## tetragonal AuCuBi (P4/nmm), (100) facet, d_slab = 4.2 Å
PBEsol results
density of states within about 0.2 eV of the Fermi level: 0.532 states/eV per atom

## triclinic MgGe2O5 (P-1)
rigid-ion Morse (force field) results
shear modulus (Hill average): 62.65 GPa
Young's modulus (Hill average): 153.6 GPa
highest zone-centre vibration of the computed cell: 925.2 cm⁻¹
Poisson's ratio (Hill average): 0.226
longitudinal speed of sound in a polycrystal: 5.992 km/s
transverse speed of sound in a polycrystal: 3.565 km/s

## rock-salt VC (Fm-3m), P substituting for C, 1 in 16
PW91 results
remark: doubtful: it includes the strain energy of another functional's geometry
substitution energy: 1.2 eV

## rhombohedral Bi2Te2Se (R3m), 2D sheet, 2-layer
LDA results
remark: doubtful
electron affinity: 4.3 eV

## BiAsSeTe2 (R3m), sheet, 2 layers
optB86b-vdW results
remark: doubtful
electron affinity: 4.7 eV

## tetragonal TiCo2Al (P4/mmm), Fe-on-Al substitution (Fe_Al), dopant: Fe, 25%
LDA results
remark: doubtful
density of states within about 0.4 eV of the Fermi level: 0.855 states/eV per atom
spin polarisation near the Fermi level: -11.95 %

## cubic In4Sb3As (P-43m), neutral Sb on the As site (Sb_As), vs. pure elements, 32 atoms/cell
SCAN results
remark: doubtful: it includes the strain energy of another functional's geometry
formation energy: 0.2 eV

## InSb3Se4TeS, sheet
SCAN results
remark: doubtful
electron affinity: 4.7 eV

## SiSSe, P substituting for Se in a sheet, 1 in 12
LDA results
lattice constant a: 3.323 Å
height between the outermost atoms: 2.877 Å
mean distance from the doped site to its 3 nearest neighbours: 2.300 Å
change in area per atom: -1.411 %

## hexagonal Cu2SnBi (P-6m2), (11-20) facet, d_slab = 6.4 Å
PBE+D3 results
calculated band gap: 0.0 eV

## BiSeI (Pnma), (010) surface, 4.2 Å film
HSE06@PBE results
electron affinity: 3.8 eV
experimental value: BiSeI (Pnma): electron affinity = 4.1 eV (film, UPS ionisation energy minus the measured optical gap)

## rhombohedral ScRuFe2O6 (R3), neutral Fe on the Sc site (Fe_Sc), supercell of 40 atoms
r2SCAN results
remark: doubtful: the average over energy may be far from the value at the Fermi level itself, and can even change the other way
density of states within about 0.4 eV of the Fermi level: 0.351 states/eV per atom
spin polarisation near the Fermi level: 50.28 %